In the lab, unstrained Sr3Ru2O7 (I4/mmm) shows a = 3.89, c = 20.552 Å (diffraction). With DFT-PBEsol, we obtain for Ruddlesden–Popper bilayer strontium ruthenate (I4/mmm) (-2.4% uniaxial strain along [001]) a lattice constant a of 3.933 angstrom, a cell parameter along the c axis of 19.82 angstrom, a ρ of 6.252 g/cm³, an average nearest-neighbor distance of 2.092 angstrom, a distance from ruthenium to the closest atom in its first coordination shell of 1.945 angstrom and a first-shell Ru bond distance (max.) of 1.967 angstrom.
With DFT-PBE, we obtain for Zn3S2Se (C222) (+2.4% uniaxial strain along [010]) a lattice constant a of 3.817 angstrom, a length of lattice vector b of 6.924 angstrom, a cell parameter along the c axis of 8.800 angstrom, a ρ of 4.844 g/cm³, an average nearest-neighbor distance of 2.419 angstrom and a distance from sulfur to the closest atom in its first coordination shell of 2.395 angstrom.
Calculations on ordered Mg0.25Hg0.375Zn0.375S (P3m1) with DFT-PBE yield a lattice constant a of 4.033 angstrom, a cell parameter along the c axis of 26.55 angstrom, a ρ of 4.898 g/cm³, an average nearest-neighbor distance of 2.440 angstrom, a distance from zinc to the closest atom in its first coordination shell of 2.350 angstrom and a first-shell Zn bond distance (max.) of 2.438 angstrom.
With DFT-PBE, we obtain for Hf2Ti3Mo3N8 (Pm) (at 5 GPa) a lattice constant a of 6.055 angstrom, a length of lattice vector b of 3.034 angstrom, a cell parameter along the c axis of 8.967 angstrom, a ρ of 9.078 g/cm³, an average nearest-neighbor distance of 2.101 angstrom and a distance from nitrogen to the closest atom in its first coordination shell of 2.058 angstrom.